Relaxed structures from a DFT study of Nb on Pb's site in PbZrO3 (Pbam)

They can include metastable forms and reference structures, such as a clean host or a free molecule. Learned potentials proposed many of the starting structures, and made any amorphous part.

A periodic cell (NbO96Pb31Zr32, charge -1), relaxed in r2SCAN:
160
Lattice="0 11.8259 -8.2202 0 -11.8259 -8.2202 -11.8314 0 -8.2202" pbc="T T T"
Zr -10.309 -1.408 -22.542
O -11.694 0.161 -22.001
O -10.352 -1.91 -20.55
Nb -11.478 1.966 -20.558
O -10.263 3.702 -20.553
O -11.69 0.166 -19.098
O -5.891 -0.013 -18.899
Zr -10.31 -1.407 -18.559
Zr -10.42 -7.383 -18.504
O -8.753 -0.095 -18.546
Zr -7.445 1.46 -18.514
Zr -10.351 4.389 -18.489
O -11.562 2.704 -18.359
O -6.094 -2.857 -18.283
O -5.701 2.779 -18.254
O -9.085 -3.084 -18.213
O -8.637 3.093 -18.216
Pb -10.577 -10.353 -16.451
Pb -7.618 -7.447 -16.497
Pb -10.114 -4.347 -16.483
Pb -7.158 -1.517 -16.482
O -4.787 -1.16 -16.461
O -10.669 -1.105 -16.455
Pb -4.694 1.51 -16.456
O -10.088 4.722 -16.459
O -7.732 7.012 -16.46
O -10.087 -7.102 -16.424
O -7.729 -4.81 -16.422
O -7.063 1.107 -16.441
Pb -10.577 1.474 -16.442
Pb -7.62 4.383 -16.395
Pb -10.112 7.478 -16.4
O -8.619 -8.716 -14.651
O -3.147 -3.131 -14.668
O -5.705 2.787 -14.66
O -9.078 8.746 -14.671
O -9.08 -3.123 -14.647
O -6.122 -2.853 -14.583
O -0.201 -2.769 -14.617
O -11.599 2.769 -14.597
O -8.653 3.101 -14.603
O -11.542 -9.131 -14.532
O -2.729 3.161 -14.53
Zr -7.446 -10.369 -14.369
Zr -10.352 -7.435 -14.399
Zr -4.503 -7.39 -14.378
Zr -7.357 -4.447 -14.384
Zr -10.303 -1.48 -14.398
Zr -4.368 -1.499 -14.416
O -2.874 -0.141 -14.437
Zr -7.434 1.453 -14.392
Zr -1.543 1.5 -14.392
Zr -10.422 4.445 -14.381
Zr -4.492 4.452 -14.361
Zr -7.375 7.374 -14.391
O -8.861 -0.017 -14.266
O -6.048 5.819 -14.289
O -8.765 11.741 -14.339
O -6.003 -5.991 -14.188
O -3.173 6.107 -14.223
O -2.978 -5.918 -14.017
O -5.888 -0.005 -13.997
O -8.934 5.928 -14.028
O -8.934 -5.956 -13.909
Pb -4.731 -10.374 -12.332
O -7.216 -10.003 -12.33
O -4.308 -7.758 -12.33
Pb -7.604 -7.375 -12.348
Pb -1.804 -7.371 -12.332
Pb -4.107 -4.454 -12.338
Pb -10.039 -4.415 -12.326
O -7.605 -4.08 -12.33
O -1.676 -4.116 -12.33
O -10.46 -1.824 -12.331
O -4.508 -1.818 -12.329
Pb -7.031 -1.485 -12.33
Pb -1.283 -1.213 -12.33
O -1.771 1.305 -12.327
Pb -10.678 1.483 -12.337
Pb -4.765 1.481 -12.348
O -7.215 1.838 -12.332
O -10.241 4.068 -12.332
O -4.534 4.145 -12.33
Pb -1.526 4.319 -12.345
Pb -7.673 4.45 -12.347
Pb -4.126 7.331 -12.324
Pb -10.065 7.393 -12.326
O -7.592 7.717 -12.332
O -4.539 9.95 -12.33
Pb -7.071 10.357 -12.318
O -8.928 -5.963 -10.751
O -5.877 0.003 -10.662
O -2.975 -5.921 -10.639
O -8.928 5.924 -10.632
O -5.996 -5.985 -10.467
O -0.073 5.761 -10.514
O -0.037 -5.934 -10.411
O -8.853 -0.023 -10.396
O -6.033 5.834 -10.367
O -3.164 6.098 -10.435
Zr -1.516 -10.357 -10.273
Zr -4.505 -7.389 -10.283
Zr -7.355 -4.45 -10.278
Zr -1.429 -4.406 -10.288
Zr -10.297 -1.478 -10.269
Zr -7.43 1.455 -10.274
Zr -1.551 1.495 -10.265
Zr -4.493 4.445 -10.303
Zr -1.412 7.328 -10.296
Zr -7.374 7.371 -10.272
Zr -4.365 10.351 -10.283
Zr -4.37 -1.5 -10.246
O -2.861 -0.154 -10.213
O -2.744 -8.729 -10.072
O -6.123 -2.852 -10.073
O -11.609 2.778 -10.061
O -8.665 3.091 -10.052
O -2.743 3.146 -10.12
O -0.159 8.935 -10.062
O -9.087 -3.13 -10.018
O -3.143 -3.127 -9.977
O -0.203 -2.767 -10.044
O -5.724 2.804 -9.986
O -3.054 8.813 -9.96
Pb -1.752 -7.39 -8.28
Pb -4.136 7.387 -8.343
Pb -1.266 10.294 -8.258
O -1.116 -10.701 -8.23
O -4.144 -7.129 -8.24
O -1.721 -4.82 -8.22
Pb -7.157 -1.519 -8.179
Pb -1.277 -1.538 -8.19
O -4.789 -1.155 -8.199
O -10.672 -1.109 -8.208
O -7.065 1.106 -8.218
O -1.116 1.128 -8.211
Pb -4.696 1.505 -8.21
Pb -1.753 4.432 -8.17
O -4.141 4.706 -8.198
O -1.722 7.011 -8.219
Pb -4.14 -4.433 -8.102
O -3.047 -3.005 -6.492
O -6.08 -2.872 -6.388
O -0.152 -2.9 -6.382
O -5.692 2.773 -6.402
O -2.736 3.103 -6.367
Zr -4.368 -1.476 -6.155
Zr -1.518 1.465 -6.167
Zr -1.426 7.422 -6.154
Zr -1.415 -4.496 -6.147
O -2.957 0.011 -6.024
O -0.044 5.885 -6.029
O -0.085 -6.075 -5.928
O -5.895 -0.016 -5.761
O -0.008 -0.044 -5.78
O -1.715 -4.111 -4.111
Pb -1.143 -1.466 -4.107
O -1.291 1.811 -4.111
O -0.004 -0.042 -2.439
O -2.95 0.005 -2.196

A periodic cell (NbO96Pb31Zr32, charge -3, atomic moments summing to 1.4 μB), relaxed in r2SCAN with forces of up to 0.11 eV/Å left:
160
Lattice="0 11.8259 -8.2202 0 -11.8259 -8.2202 -11.8314 0 -8.2202" pbc="T T T"
Zr -10.289 -1.447 -22.577
O -8.851 -0.021 -22.52
O -10.544 -1.781 -20.548
Nb -11.498 2.518 -20.548
O -5.965 -0.045 -18.907
O -8.881 0.003 -18.57
Zr -10.421 -7.388 -18.491
Zr -10.293 -1.449 -18.521
Zr -7.471 1.463 -18.499
Zr -10.382 4.412 -18.531
O -11.534 2.647 -18.298
O -5.701 2.777 -18.285
O -9.025 -3.063 -18.229
O -6.042 -2.894 -18.245
O -8.635 3.117 -18.208
Pb -7.657 -7.408 -16.451
Pb -10.115 -4.353 -16.456
Pb -7.145 -1.539 -16.461
O -4.793 -1.107 -16.461
Pb -10.592 -10.357 -16.45
O -10.094 -7.093 -16.437
O -7.692 -4.768 -16.436
O -10.596 -1.153 -16.414
O -7.088 1.114 -16.439
Pb -10.585 1.465 -16.418
Pb -4.676 1.507 -16.418
Pb -7.658 4.406 -16.419
O -10.1 4.733 -16.442
O -7.691 7.07 -16.44
Pb -10.115 7.473 -16.424
O -8.653 -8.726 -14.68
O -5.714 2.796 -14.674
O -11.545 -9.168 -14.578
O -9.036 -3.076 -14.619
O -3.058 -3.029 -14.648
O -6.105 -2.814 -14.617
O -11.603 2.771 -14.591
O -8.659 3.108 -14.618
O -2.756 3.143 -14.572
O -9.041 8.748 -14.638
Zr -7.468 -10.353 -14.377
Zr -4.505 -7.388 -14.376
Zr -7.336 -4.449 -14.393
Zr -10.297 -1.474 -14.382
Zr -4.37 -1.474 -14.402
O -3.05 0.042 -14.409
Zr -7.433 1.468 -14.384
Zr -1.51 1.502 -14.377
Zr -10.416 4.431 -14.385
Zr -4.484 4.433 -14.355
Zr -7.357 7.367 -14.385
Zr -10.376 -7.413 -14.343
O -0.18 -0.241 -14.283
O -6.041 5.816 -14.304
O -3.216 6.152 -14.272
O -5.945 -5.941 -14.231
O -8.878 0.018 -14.219
O -8.894 -5.887 -14.028
O -3.004 -5.888 -14.004
O -5.936 -0.005 -13.97
O -8.953 5.955 -14.017
Pb -7.056 10.365 -12.351
Pb -4.764 -10.346 -12.324
O -7.252 -9.969 -12.327
O -9.912 -7.82 -12.327
O -4.306 -7.753 -12.326
Pb -7.607 -7.4 -12.303
Pb -1.782 -7.373 -12.327
Pb -4.082 -4.462 -12.342
Pb -9.982 -4.415 -12.332
O -7.553 -4.093 -12.328
O -1.631 -4.112 -12.33
O -10.49 -1.843 -12.329
O -4.536 -1.794 -12.328
Pb -7.055 -1.461 -12.341
Pb -1.213 -1.242 -12.339
O -1.476 1.21 -12.328
Pb -4.748 1.44 -12.286
Pb -10.667 1.499 -12.32
O -7.22 1.88 -12.327
O -10.218 4.072 -12.327
O -4.547 4.162 -12.329
Pb -7.674 4.43 -12.304
Pb -1.5 4.613 -12.315
Pb -4.14 7.335 -12.343
Pb -10.056 7.351 -12.343
O -7.558 7.707 -12.327
O -4.577 9.952 -12.327
O -3.014 -5.877 -10.653
O -5.953 -0.016 -10.691
O -8.902 -5.882 -10.63
O -8.966 5.965 -10.642
O -0.074 5.844 -10.468
O -5.961 -5.955 -10.424
O -0.093 -6.015 -10.439
O -0.204 -0.26 -10.374
O -8.897 0.034 -10.439
O -6.077 5.781 -10.358
O -3.242 6.169 -10.385
Zr -1.535 -10.36 -10.28
Zr -4.504 -7.386 -10.279
Zr -7.336 -4.446 -10.263
Zr -1.421 -4.432 -10.282
Zr -10.302 -1.476 -10.274
Zr -4.371 -1.481 -10.254
O -3.089 0.078 -10.261
Zr -7.443 1.465 -10.267
Zr -1.507 1.5 -10.278
Zr -4.484 4.442 -10.299
Zr -7.36 7.372 -10.272
Zr -1.43 7.409 -10.27
Zr -4.37 10.365 -10.275
O -2.72 -8.683 -10.086
O -11.591 2.761 -10.068
O -8.637 3.132 -10.057
O -2.74 3.159 -10.096
O -0.126 8.93 -10.064
O -9.031 -3.07 -10.037
O -3.04 -3.011 -10.005
O -6.095 -2.822 -10.036
O -5.682 2.762 -10.02
O -0.039 -2.995 -9.922
O -3.048 8.862 -9.941
Pb -1.193 -1.458 -8.377
Pb -4.137 7.372 -8.351
O -1.184 -10.643 -8.258
Pb -1.751 -7.423 -8.247
O -4.137 -7.115 -8.245
O -1.743 -4.833 -8.22
Pb -7.145 -1.54 -8.194
O -10.591 -1.156 -8.241
O -4.791 -1.105 -8.195
O -7.084 1.122 -8.221
O -1.189 1.181 -8.177
Pb -4.668 1.504 -8.24
Pb -1.751 4.401 -8.177
O -4.144 4.696 -8.194
O -1.743 6.987 -8.217
Pb -4.129 -4.478 -8.082
Pb -1.2 10.376 -8.053
O -3.062 -2.98 -6.477
O -0.052 8.844 -6.506
O -6.067 -2.865 -6.393
O -0.131 -2.889 -6.373
O -5.709 2.782 -6.365
O -2.728 3.133 -6.349
Zr -1.422 -4.422 -6.164
Zr -4.364 -1.459 -6.162
Zr -1.532 1.467 -6.155
Zr -1.418 7.391 -6.16
O -0.063 -5.976 -5.966
O -3.006 0.056 -5.961
O -0.076 5.824 -5.994
O -0.016 -0.025 -5.772
O -5.951 -0.033 -5.745
O -1.744 -4.041 -4.108
Pb -1.159 -1.449 -4.113
O -1.288 1.855 -4.106
O -0.026 -0.032 -2.443
O -3.017 0.066 -2.247

A periodic cell (NbO96Pb31Zr32, charge -2, atomic moments summing to 0.8 μB), relaxed in r2SCAN:
160
Lattice="0 11.8259 -8.2202 0 -11.8259 -8.2202 -11.8314 0 -8.2202" pbc="T T T"
Zr -10.291 -1.435 -22.574
O -8.846 -0.021 -22.522
O -10.547 -1.804 -20.549
Nb -11.45 2.426 -20.548
O -10.109 4.02 -20.548
O -5.958 -0.043 -18.9
O -8.87 -0.003 -18.574
Zr -10.421 -7.388 -18.502
Zr -10.294 -1.436 -18.527
Zr -7.471 1.47 -18.507
Zr -10.379 4.417 -18.473
O -11.529 2.659 -18.286
O -5.707 2.777 -18.278
O -9.025 -3.061 -18.223
O -6.037 -2.901 -18.24
O -8.647 3.127 -18.231
Pb -10.583 -10.368 -16.473
Pb -7.628 -7.407 -16.471
Pb -10.113 -4.33 -16.482
Pb -7.136 -1.529 -16.468
O -4.781 -1.11 -16.461
O -10.084 -7.078 -16.444
O -7.696 -4.797 -16.436
O -10.61 -1.147 -16.422
O -7.088 1.12 -16.443
Pb -10.575 1.458 -16.395
Pb -4.686 1.505 -16.431
Pb -7.629 4.403 -16.401
O -10.092 4.755 -16.436
O -7.695 7.044 -16.443
Pb -10.111 7.491 -16.401
O -3.064 -3.035 -14.668
O -5.712 2.795 -14.678
O -11.538 -9.157 -14.588
O -8.653 -8.704 -14.644
O -9.034 -3.079 -14.641
O -6.095 -2.836 -14.62
O -11.598 2.766 -14.594
O -8.66 3.111 -14.625
O -2.728 3.163 -14.56
O -9.038 8.755 -14.647
Zr -7.469 -10.347 -14.372
Zr -10.375 -7.407 -14.403
Zr -4.511 -7.391 -14.375
Zr -7.345 -4.441 -14.396
Zr -10.293 -1.478 -14.378
Zr -4.367 -1.474 -14.403
O -3.034 0.034 -14.39
Zr -7.432 1.469 -14.382
Zr -1.504 1.497 -14.401
Zr -10.415 4.433 -14.376
Zr -4.482 4.431 -14.358
Zr -7.353 7.367 -14.383
O -6.045 5.807 -14.309
O -3.205 6.138 -14.254
O -5.988 -5.975 -14.2
O -0.163 -0.202 -14.218
O -8.885 0.022 -14.237
O -8.922 -5.894 -14.004
O -3.018 -5.882 -14.002
O -5.938 -0.012 -13.979
O -8.952 5.956 -14.016
Pb -4.761 -10.342 -12.33
O -7.245 -9.974 -12.328
O -4.322 -7.756 -12.328
Pb -7.636 -7.352 -12.319
Pb -1.788 -7.39 -12.326
Pb -4.104 -4.466 -12.337
Pb -10.009 -4.433 -12.329
O -7.574 -4.102 -12.33
O -1.643 -4.079 -12.331
O -10.482 -1.849 -12.33
O -4.539 -1.799 -12.329
Pb -7.053 -1.464 -12.338
Pb -1.199 -1.298 -12.339
Pb -4.733 1.439 -12.288
O -1.523 1.399 -12.33
Pb -10.665 1.486 -12.322
O -7.224 1.873 -12.329
O -10.221 4.065 -12.329
O -4.532 4.159 -12.33
Pb -7.656 4.437 -12.3
Pb -1.547 4.575 -12.314
Pb -10.055 7.349 -12.342
Pb -4.14 7.337 -12.342
O -7.551 7.708 -12.328
O -4.574 9.952 -12.329
Pb -7.053 10.375 -12.345
O -8.927 -5.89 -10.653
O -3.024 -5.874 -10.658
O -5.954 -0.021 -10.685
O -8.965 5.964 -10.648
O -5.995 -5.982 -10.458
O -0.118 5.785 -10.499
O -0.089 -6.008 -10.45
O -0.184 -0.219 -10.44
O -8.904 0.037 -10.424
O -6.08 5.772 -10.359
O -3.224 6.151 -10.408
Zr -1.536 -10.36 -10.287
Zr -4.51 -7.389 -10.284
Zr -7.343 -4.44 -10.262
Zr -1.425 -4.437 -10.287
Zr -10.298 -1.48 -10.28
Zr -4.368 -1.481 -10.254
O -3.073 0.069 -10.284
Zr -7.441 1.464 -10.271
Zr -1.5 1.495 -10.258
Zr -4.48 4.44 -10.298
Zr -7.355 7.374 -10.276
Zr -1.429 7.398 -10.268
Zr -4.37 10.364 -10.279
O -2.727 -8.69 -10.096
O -11.585 2.756 -10.071
O -8.634 3.137 -10.061
O -2.712 3.178 -10.114
O -0.12 8.92 -10.052
O -9.033 -3.075 -10.023
O -3.05 -3.021 -9.992
O -6.088 -2.84 -10.037
O -5.679 2.76 -10.02
O -0.057 -2.976 -9.942
O -3.044 8.852 -9.945
Pb -1.192 -1.477 -8.358
O -1.176 -10.664 -8.269
Pb -1.752 -7.419 -8.254
Pb -4.139 7.385 -8.346
O -4.141 -7.118 -8.248
O -1.741 -4.835 -8.224
Pb -7.135 -1.537 -8.19
O -10.607 -1.147 -8.237
O -4.78 -1.107 -8.197
O -7.086 1.131 -8.218
O -1.185 1.159 -8.17
Pb -4.677 1.504 -8.228
Pb -1.749 4.406 -8.179
O -4.148 4.692 -8.194
O -1.739 6.985 -8.216
Pb -4.134 -4.462 -8.085
Pb -1.2 10.355 -8.076
O -3.054 -2.986 -6.476
O -0.069 8.863 -6.488
O -6.058 -2.875 -6.404
O -0.124 -2.9 -6.387
O -5.709 2.777 -6.371
O -2.732 3.131 -6.341
Zr -1.422 -4.433 -6.168
Zr -4.364 -1.462 -6.161
Zr -1.533 1.468 -6.153
Zr -1.422 7.387 -6.155
O -3 0.049 -5.955
O -0.076 5.828 -5.986
O -0.106 -6.033 -5.94
O -5.948 -0.034 -5.755
O -0.024 -0.04 -5.77
O -1.729 -4.097 -4.109
Pb -1.155 -1.451 -4.116
O -1.282 1.849 -4.108
O -0.031 -0.046 -2.451
O -3.009 0.055 -2.255

A periodic cell (NbO96Pb31Zr32, atomic moments summing to 0.7 μB), relaxed in r2SCAN:
160
Lattice="0 11.8259 -8.2202 0 -11.8259 -8.2202 -11.8314 0 -8.2202" pbc="T T T"
Zr -10.285 -1.401 -22.553
O -11.655 0.196 -22.003
Nb -11.418 1.891 -20.551
O -10.307 3.715 -20.55
O -10.438 -1.906 -20.55
O -11.656 0.196 -19.097
O -5.848 0.021 -18.883
O -11.807 5.868 -18.709
O -11.809 -5.879 -18.639
O -8.728 -0.102 -18.567
Zr -10.409 -7.373 -18.492
Zr -10.285 -1.401 -18.547
Zr -7.434 1.47 -18.512
Zr -10.362 4.405 -18.51
O -11.625 2.776 -18.353
O -11.628 -9.008 -18.252
O -9.1 -3.1 -18.255
O -6.125 -2.806 -18.284
O -5.71 2.825 -18.232
O -8.667 3.068 -18.187
Pb -7.646 -7.462 -16.471
Pb -10.093 -4.368 -16.478
Pb -7.145 -1.503 -16.472
O -4.747 -1.185 -16.456
O -10.674 -1.112 -16.465
O -1.107 1.087 -16.451
Pb -4.688 1.512 -16.45
O -10.067 4.759 -16.459
O -7.715 7.044 -16.45
Pb -10.579 -10.315 -16.436
O -10.067 -7.067 -16.422
O -7.715 -4.782 -16.43
O -7.057 1.117 -16.44
Pb -10.579 1.511 -16.444
Pb -7.647 4.364 -16.411
Pb -10.093 7.459 -16.399
O -8.664 -8.756 -14.692
O -2.772 3.084 -14.664
O -3.179 -3.157 -14.635
O -9.092 -3.141 -14.624
O -6.116 -2.842 -14.595
O -0.245 -2.714 -14.575
O -11.626 2.816 -14.628
O -5.72 2.825 -14.643
O -8.676 3.076 -14.628
O -9.096 8.729 -14.625
O -11.622 -9.051 -14.528
Zr -7.433 -10.355 -14.368
Zr -10.361 -7.421 -14.37
Zr -4.476 -7.381 -14.383
Zr -7.347 -4.442 -14.383
Zr -10.289 -1.47 -14.397
Zr -4.363 -1.481 -14.398
O -2.825 -0.172 -14.387
Zr -7.428 1.454 -14.387
Zr -1.537 1.474 -14.389
Zr -4.488 4.448 -14.383
Zr -10.408 4.453 -14.388
Zr -7.344 7.38 -14.383
O -8.839 -0.025 -14.268
O -5.902 5.926 -14.25
O -8.728 11.725 -14.315
O -11.808 -5.959 -14.173
O -5.944 -5.947 -14.185
O -11.809 5.946 -14.241
O -2.924 -5.931 -14.006
O -11.793 -0.002 -13.991
O -5.861 0.009 -14.02
O -8.856 5.892 -14.029
O -2.925 5.884 -14.003
O -8.865 -5.991 -13.904
Pb -4.721 -10.384 -12.33
O -7.202 -9.999 -12.33
O -4.277 -7.749 -12.33
Pb -7.544 -7.309 -12.331
Pb -1.784 -7.349 -12.331
Pb -10.045 -4.411 -12.33
Pb -4.103 -4.43 -12.328
O -7.565 -4.068 -12.33
O -1.642 -4.068 -12.33
O -10.449 -1.823 -12.33
O -4.534 -1.827 -12.33
Pb -7.032 -1.487 -12.33
Pb -1.179 -1.403 -12.328
Pb -10.655 1.463 -12.33
Pb -4.737 1.491 -12.332
O -1.75 1.572 -12.33
O -7.214 1.818 -12.33
O -10.199 4.084 -12.33
O -4.307 4.067 -12.33
Pb -7.726 4.449 -12.33
Pb -1.795 4.502 -12.331
Pb -10.04 7.415 -12.33
Pb -4.092 7.411 -12.33
O -7.564 7.737 -12.33
O -4.556 9.972 -12.33
Pb -7.061 10.361 -12.33
O -8.864 -5.992 -10.756
O -2.923 -5.933 -10.654
O -11.793 -0.001 -10.669
O -2.925 5.883 -10.657
O -5.86 0.01 -10.64
O -8.856 5.89 -10.631
O -5.942 -5.945 -10.474
O -8.839 -0.026 -10.393
O -5.902 5.927 -10.41
Zr -1.508 -10.362 -10.275
Zr -4.476 -7.381 -10.277
Zr -7.347 -4.442 -10.277
Zr -1.416 -4.413 -10.278
Zr -10.29 -1.47 -10.263
Zr -4.364 -1.481 -10.262
O -2.822 -0.176 -10.272
Zr -7.428 1.454 -10.274
Zr -1.538 1.474 -10.271
Zr -4.489 4.448 -10.278
Zr -7.345 7.379 -10.277
Zr -1.384 7.361 -10.28
Zr -4.362 10.352 -10.282
O -6.117 -2.841 -10.065
O -0.249 -2.711 -10.087
O -3.145 8.692 -10.06
O -0.171 8.996 -10.071
O -2.761 -8.751 -10.011
O -3.183 -3.161 -10.027
O -9.093 -3.143 -10.036
O -5.723 2.827 -10.016
O -8.679 3.074 -10.032
O -2.775 3.082 -9.996
Pb -1.747 -7.426 -8.228
O -4.123 -7.024 -8.225
O -1.75 -4.768 -8.215
Pb -4.169 -4.386 -8.195
Pb -7.145 -1.504 -8.186
Pb -1.258 -1.499 -8.205
O -4.747 -1.186 -8.204
O -10.673 -1.111 -8.195
O -7.057 1.117 -8.22
O -1.107 1.087 -8.208
Pb -4.688 1.513 -8.211
Pb -1.747 4.399 -8.213
O -4.123 4.801 -8.215
O -1.75 7.057 -8.226
Pb -4.168 7.439 -8.244
Pb -1.257 10.326 -8.235
O -3.143 -3.132 -6.38
O -6.122 -2.807 -6.376
O -0.169 -2.831 -6.368
O -5.708 2.823 -6.428
O -2.759 3.078 -6.427
Zr -1.384 -4.464 -6.16
Zr -4.361 -1.474 -6.158
Zr -1.507 1.464 -6.164
Zr -1.416 7.412 -6.161
O -2.907 -0.032 -6.03
O -5.848 0.021 -5.777
O -1.618 -4.103 -4.11
Pb -1.124 -1.481 -4.109
O -1.304 1.826 -4.11
O -2.907 -0.033 -2.188

A periodic cell (NbO96Pb31Zr32, charge +2, atomic moments summing to 0.8 μB), relaxed in r2SCAN:
160
Lattice="0 11.8259 -8.2202 0 -11.8259 -8.2202 -11.8314 0 -8.2202" pbc="T T T"
O -11.597 0.254 -21.94
O -10.465 -1.92 -20.55
O -10.366 3.531 -20.55
Nb -11.248 1.719 -20.55
O -11.599 0.254 -19.159
O -5.852 0.007 -18.874
O -11.788 5.869 -18.724
O -11.815 -5.898 -18.643
O -8.756 -0.087 -18.63
Zr -10.412 -7.393 -18.497
Zr -10.26 -1.447 -18.538
Zr -7.437 1.461 -18.517
Zr -10.362 4.386 -18.491
O -11.646 2.756 -18.377
O -6.106 -2.828 -18.263
O -11.637 -9.024 -18.229
O -9.081 -3.097 -18.248
O -5.721 2.829 -18.233
O -8.688 3.039 -18.174
Pb -7.638 -7.481 -16.47
Pb -10.086 -4.398 -16.468
Pb -7.12 -1.519 -16.462
O -10.674 -1.119 -16.477
Pb -4.707 1.521 -16.464
O -10.097 4.734 -16.469
O -7.718 7.022 -16.455
Pb -10.554 -10.314 -16.441
O -10.096 -7.092 -16.411
O -7.718 -4.804 -16.425
O -4.716 -1.185 -16.439
O -7.071 1.105 -16.444
O -1.134 1.083 -16.426
Pb -10.554 1.512 -16.44
Pb -7.638 4.345 -16.411
Pb -10.085 7.428 -16.411
O -10.675 10.706 -16.403
O -8.687 -8.785 -14.705
O -2.807 3.027 -14.691
O -9.092 -3.154 -14.624
O -3.159 -3.134 -14.629
O -6.104 -2.853 -14.598
O -0.253 -2.705 -14.552
O -11.634 2.8 -14.65
O -5.737 2.828 -14.65
O -8.693 3.059 -14.642
O -9.079 8.731 -14.632
O -11.645 -9.07 -14.505
Zr -1.58 1.467 -14.469
Zr -7.436 -10.364 -14.363
Zr -10.362 -7.44 -14.39
Zr -4.475 -7.385 -14.387
Zr -7.349 -4.447 -14.381
Zr -10.285 -1.478 -14.396
Zr -4.362 -1.487 -14.385
Zr -7.431 1.449 -14.391
Zr -10.412 4.433 -14.384
Zr -4.496 4.443 -14.379
Zr -7.338 7.368 -14.385
O -8.85 -0.026 -14.269
O -5.905 5.916 -14.25
Zr -10.26 10.379 -14.342
O -8.755 11.738 -14.253
O -11.788 -5.957 -14.158
O -5.95 -5.957 -14.161
O -2.834 -0.106 -14.222
O -11.816 5.927 -14.238
O -2.925 -5.924 -14.013
O -11.801 -0.011 -14.007
O -5.867 0 -14.009
O -8.866 5.883 -14.035
O -2.917 5.871 -14.033
O -8.876 -6.025 -13.884
Pb -4.723 -10.394 -12.33
O -7.204 -10.003 -12.33
O -4.275 -7.748 -12.33
Pb -1.788 -7.366 -12.331
Pb -7.476 -7.285 -12.331
Pb -10.054 -4.436 -12.33
Pb -4.127 -4.448 -12.329
O -7.561 -4.088 -12.33
O -1.628 -4.058 -12.33
O -4.562 -1.863 -12.33
O -10.461 -1.818 -12.33
Pb -1.162 -1.576 -12.33
Pb -7.044 -1.495 -12.33
Pb -10.64 1.435 -12.33
Pb -4.771 1.471 -12.33
O -7.215 1.82 -12.33
O -1.378 1.939 -12.33
O -10.208 4.063 -12.33
O -4.29 4.078 -12.33
Pb -7.717 4.441 -12.33
Pb -1.776 4.58 -12.33
Pb -10.034 7.364 -12.33
Pb -4.101 7.429 -12.33
O -7.558 7.717 -12.33
O -4.549 9.958 -12.33
Pb -7.055 10.356 -12.33
O -8.875 -6.025 -10.776
O -11.801 -0.011 -10.653
O -5.868 0 -10.652
O -2.925 -5.925 -10.647
O -8.865 5.882 -10.626
O -2.916 5.87 -10.627
O -5.949 -5.956 -10.498
O -2.836 -0.106 -10.44
O -8.851 -0.026 -10.39
O -5.906 5.916 -10.41
Zr -4.475 -7.385 -10.273
Zr -7.349 -4.446 -10.279
Zr -1.417 -4.436 -10.274
Zr -10.286 -1.479 -10.264
Zr -4.363 -1.488 -10.275
Zr -7.432 1.448 -10.27
Zr -4.496 4.444 -10.282
Zr -1.382 7.348 -10.279
Zr -7.338 7.368 -10.275
Zr -4.357 10.349 -10.278
Zr -1.58 1.466 -10.191
O -6.105 -2.852 -10.062
O -0.254 -2.705 -10.107
O -3.137 8.687 -10.062
O -2.759 -8.751 -10.019
O -9.093 -3.155 -10.036
O -3.161 -3.136 -10.033
O -5.738 2.828 -10.012
O -2.808 3.027 -9.97
O -8.695 3.057 -10.018
O -0.175 8.993 -10.046
Pb -1.237 10.266 -8.269
Pb -1.753 -7.413 -8.249
O -4.127 -7.03 -8.225
O -1.734 -4.761 -8.219
Pb -4.168 -4.38 -8.198
Pb -1.236 -1.56 -8.17
Pb -7.121 -1.519 -8.197
O -4.716 -1.184 -8.222
O -7.07 1.105 -8.217
O -1.135 1.084 -8.234
Pb -4.707 1.521 -8.197
Pb -1.753 4.413 -8.193
O -4.127 4.795 -8.215
O -1.734 7.064 -8.222
Pb -4.168 7.446 -8.241
O -3.135 -3.136 -6.38
O -6.103 -2.829 -6.397
O -0.172 -2.834 -6.395
O -5.719 2.828 -6.427
O -2.757 3.077 -6.419
Zr -1.382 -4.477 -6.161
Zr -4.357 -1.477 -6.162
Zr -1.51 1.458 -6.152
Zr -1.416 7.39 -6.166
O -2.909 -0.034 -6.025
O -5.852 0.007 -5.786
O -1.613 -4.127 -4.11
Pb -1.132 -1.478 -4.11
O -1.308 1.82 -4.11
O -2.909 -0.035 -2.194
Zr -1.51 1.458 -2.067
